Hg9Cd9Zn2Te4S16 in P-4 by r²SCAN+rVV10 -> ΔHf -0.51 eV atom⁻¹
InPt2Tl in Pmmn by DFT-r2SCAN -> net spin moment 0.00 Bohr magnetons per atom
CrMnSi2(101) slab in P21 by r²SCAN+rVV10 -> WF 4.98 eV
AlAsO10Y4 in Cc by r²SCAN0 -> ΔHf -3.33 eV atom⁻¹
Au2CaTm in Fm-3m by DFT-r2SCAN -> average volume per atom 22.3 A^3/atom
AgAsNa4Se in Imma by DFT-r2SCAN -> average volume per atom 24.1 A^3/atom
Gd3HfNO5 in Cmc21 by DFT-r2SCAN -> elastic shear modulus 58 GPa, modulus of elasticity in tension 145 GPa
F6GaKLiTl in F-43m by DFT-r2SCAN -> elastic shear modulus 22 GPa, modulus of elasticity in tension 58 GPa
NaCaSnON in R3m by r²SCAN+rVV10 -> ΔHf -1.39 eV atom⁻¹
SSe3Sn2 in Pmmn by DFT-HSE06 -> calculated Eg (direct) 1.17 eV
AlRu2Si2 in P-3m1 by DFT-r2SCAN -> net spin moment 0.00 Bohr magnetons per atom
SrNd2Os3Si9 in Fmm2 by DFT-r2SCAN -> elastic shear modulus 60 GPa, modulus of elasticity in tension 155 GPa
Cs2InAlF6 in Fm-3m by DFT-HSE06 -> calculated Eg (direct) 5.74 eV, calculated SOC-corrected band gap 5.38 eV
Bi6O8Se in P4/mmm by DFT-HSE06 -> calculated Eg (direct) 1.46 eV
Ba4Mn4MoO3(PO4)(P2O7)3 in P1 by r²SCANh -> energy gap at the r²SCANh level 2.11 eV
CsO2Sc in R-3m by DFT-r2SCAN -> ΔHf -2.80 eV atom⁻¹
H2S4Sr in P-1 by rev-vdW-DF2 -> calculated Eg (direct) 1.87 eV
CrNaO16ReRu2Sr3 in P-4m2 by DFT-r2SCAN -> average surface energy of the equilibrium crystal shape 0.36 J/m2, percentage of total facet area from the dominant form in the equilibrium morphology 76 %, ECS flatness 1, E_form (5 nm NP) -1.952 eV atom⁻¹
Cs2MgGeSe4 in P42/nnm by HSE06+D3 -> calculated electronic band gap 1.65 eV
ScSiTi in P4/nmm by DFT-r2SCAN -> average volume per atom 18.2 A^3/atom
pyrochlore Hg2O7Ta2 by r²SCAN+rVV10 -> elastic shear modulus 83 GPa, modulus of elasticity in tension 217 GPa
CuSb3Zr2 in P-4m2 by DFT-r2SCAN -> average volume per atom 22.2 A^3/atom [expt.: volume = 22.51 Å³/atom (diffraction)]
BiRuTi2 in P4/nmm by DFT-r2SCAN -> average volume per atom 22.3 A^3/atom
AlCaLaN4Si in P21 by DFT-HSE06 -> net spin moment 0.00 Bohr magnetons per atom